{"formula": "cubic ScNi4In", "sg": "F-43m", "xc": "PBEsol+DMFT", "long-time d-shell moment in the paramagnet (maximum over sites) [Bohr magnetons]": 0.088, "largest instantaneous d-electron local moment [Bohr magnetons]": 1.009, "effective mass enhancement": 1.460}
{"formula": "La2P4O8BrCl", "sg": "I4/mmm", "xc": "DFT-r2SCAN", "atomic volume [Å^3/atom]": 14.2}
{"formula": "rhombohedral V2IrCo", "sg": "R-3m", "xc": "DFT-HSE06", "remark": "not the ground state", "net magnetic moment μ [μ_B/atom]": 0.52}
{"formula": "RuCoNiCu2Al5", "sg": "Amm2", "case": "-1.2% uniaxial strain along [001]", "xc": "DFT-PBEsol", "calculated band-gap energy [eV]": 0.00}
{"formula": "tetragonal Ni9Al2Si", "sg": "P4/mmm", "case": "P = 6 GPa", "xc": "DFT-PBEsol", "atomic volume [Å^3/atom]": 10.4}
{"formula": "hexagonal ZrWCrC", "sg": "P-6m2", "xc": "DFT-r2SCAN", "enthalpy of formation [eV/atom]": 0.12}
{"formula": "tetragonal LiCuGa2Te4", "sg": "I-42m", "xc": "DFT-r2SCAN", "calculated density [g/cm^3]": 5.279, "mean nearest-neighbour distance [Å]": 2.606, "lattice parameter a [Å]": 6.046, "c [Å]": 12.40, "average nearest-neighbor distance at the 4-coordinate Li site [Å]": 2.676}
{"formula": "tetragonal Nb2GeAs3", "sg": "P-4m2", "xc": "PET-MAD-S 1.6 (machine-learned potential)", "remark": "without LO-TO splitting", "ω_max(Γ) [cm⁻¹]": 267}
{"formula": "tetragonal NbAu2Co", "sg": "P4/mmm", "xc": "PBEsol+SOC", "D(E) averaged from about 0.2 eV below to about 0.2 eV above EF [states/eV per atom]": 1.363, "max. atomic spin moment ms [Bohr magnetons]": 1.097, "largest magnitude of the atomic orbital moment μL [Bohr magnetons]": 0.005}
{"formula": "tetragonal HfPtO4", "sg": "I41md", "xc": "DFT-PBEsol", "mh* (harmonic average over directions) [m0]": 1.523, "modulus of rigidity (Hill average) [GPa]": 81.80, "Young's modulus (Voigt–Reuss–Hill average) [GPa]": 220.3, "single-crystal elastic constant C11 [GPa]": 459.9, "single-crystal elastic constant C12 [GPa]": 25.17}
{"formula": "SbFeO3", "sg": "R3c", "xc": "DFT-r2SCAN", "remark": "not the ground state", "net magnetic moment μ [μ_B/atom]": 1.00}
{"formula": "NbW", "sg": "P4/nmm", "xc": "DFT (LDA)", "D(E) averaged from about 0.4 eV below to about 0.4 eV above EF [states/eV per atom]": 0.671}
{"formula": "tetragonal ordered Ta1.5Nb0.5Mo", "sg": "I4/mmm", "xc": "MACE-MPA-0 (machine-learned potential)", "atomic volume [Å^3/atom]": 17.3}
{"formula": "calcite-type InBO3", "case": "uniaxial strain ε = -2% along [1-100]", "xc": "DFT-r2SCAN", "atomic volume [Å^3/atom]": 10.5, "experiment": "unstrained InBO3 (R-3c): volume = 10.36 Å³/atom (296 K, diffraction)"}
{"formula": "V2Se3", "sg": "R-3", "xc": "DFT-r2SCAN", "net magnetic moment μ [μ_B/atom]": 0.78}
{"formula": "monoclinic Pb2Cd3SeTe4", "sg": "Cm", "xc": "PET-MAD-S 1.6 (machine-learned potential)", "remark": "without LO-TO splitting", "ω_max(Γ) [cm⁻¹]": 185}
{"formula": "Y2CoMoO6", "sg": "R-3", "xc": "DFT-PBEsol", "remark": "not the ground state", "atomic volume [Å^3/atom]": 11.2}
{"formula": "trigonal CuGeF6", "sg": "P-3", "xc": "SevenNet-0 (machine-learned potential)", "atomic volume [Å^3/atom]": 13.2}
{"formula": "orthorhombic MgV2O5", "sg": "Cmcm", "case": "strained +1.12% in shear between [001] and [100]", "xc": "DFT-HSE06", "net magnetic moment μ [μ_B/atom]": 0.25}
{"formula": "trigonal Fe2Si", "sg": "P-3m1", "case": "(0001) biaxial strain, ε = -0.5%", "xc": "DFT-r2SCAN", "D(E) averaged from about 0.2 eV below to about 0.2 eV above EF [states/eV per atom]": 0.375, "DOS spin polarization near EF [%]": 65.53, "max. atomic spin moment ms [Bohr magnetons]": 2.754}
{"formula": "delta-TiH2", "case": "uniaxial strain ε = +2% along [110]", "xc": "DFT (LDA)", "atomic volume [Å^3/atom]": 6.8, "experiment": "unstrained TiH2 (Fm-3m): volume = 7.25 Å³/atom (diffraction)"}
{"formula": "orthorhombic ordered In0.875Al0.125P", "sg": "Amm2", "xc": "PET-MAD-S 1.6 (machine-learned potential)", "modulus of rigidity (Hill average) [GPa]": 31.73, "Young's modulus (Voigt–Reuss–Hill average) [GPa]": 82.03, "Voigt-Reuss-Hill Poisson ratio ν_VRH": 0.293, "empirical-model Hv [GPa]": 4.791, "longitudinal sound velocity vl (polycrystalline) [km/s]": 4.917, "shear sound speed (polycrystalline) [km/s]": 2.662}
{"formula": "trigonal Ti2CoPt2Si4", "sg": "P-3m1", "xc": "DFT-r2SCAN", "enthalpy of formation [eV/atom]": -0.67}
{"formula": "Ti2Mn3Au", "sg": "P63/mmc", "xc": "DFT-r2SCAN", "single-crystal elastic constant C33 [GPa]": 283.1, "single-crystal elastic constant C44 [GPa]": 63.68, "Voigt-Reuss-Hill Poisson ratio ν_VRH": 0.349, "longitudinal sound velocity vl (polycrystalline) [km/s]": 5.705, "shear sound speed (polycrystalline) [km/s]": 2.748, "elastic Debye temperature θD [K]": 385.3}
{"formula": "orthorhombic Ta3Co4Ge4", "sg": "Immm", "xc": "DFT-r2SCAN", "enthalpy of formation [eV/atom]": -0.22}
{"formula": "tetragonal CaCuZn2Se4", "sg": "I-42m", "case": "uniaxial strain ε = +2.4% along [110]", "xc": "vdW-DF-C09", "remark": "doubtful: the average over energy may be far from the value at the Fermi level itself, and can even change the other way", "D(E) averaged from about 0.2 eV below to about 0.2 eV above EF [states/eV per atom]": 0.964}
{"formula": "tetragonal Ti4TaAl5", "sg": "P4/mmm", "case": "(001) biaxial strain, ε = +0.8%", "xc": "r2SCAN+rVV10", "D(E) averaged from about 0.2 eV below to about 0.2 eV above EF [states/eV per atom]": 0.725}
{"formula": "Al3MoRu2", "sg": "P4/mmm", "xc": "GAM", "lowest Γ-point phonon frequency excluding acoustic modes (imaginary reported as negative) [cm⁻¹]": 136.2}
{"formula": "alpha-cristobalite SiO2", "sg": "P41212", "xc": "DFT-r2SCAN", "mh* (harmonic average over directions) [m0]": 1.942}
{"formula": "cubic MoPt3", "sg": "Pm-3m", "case": "+1.5% equibiaxial strain in (001), other strain components zero", "xc": "DFT-HSE06", "net magnetic moment μ [μ_B/atom]": 0.56}
{"formula": "cubic Ba4Fe", "sg": "Pm-3m", "xc": "MS-B86bl", "atomic volume [Å^3/atom]": 55.5}
{"formula": "monoclinic Mg3Y4Fe2", "sg": "P2/m", "xc": "DFT-PBEsol", "lowest Γ-point phonon frequency excluding acoustic modes (imaginary reported as negative) [cm⁻¹]": 72.18}